C5H5BrNO4Re (P-1): calculated and measured properties

### Volume
| source | value | notes |
|---|---|---|
| lab | 12.58 Å³/atom | 293 K, diffraction |
| rVV10 | 12.26 Å³/atom | calculated |